{"formula": "Sb", "sg": "Pm-3m", "case": "started as Pm-3m", "lab value": "volume = 31.55 Å³/atom (diffraction)", "xc": "DFT-LDA", "V/N [Å^3/atom]": 28}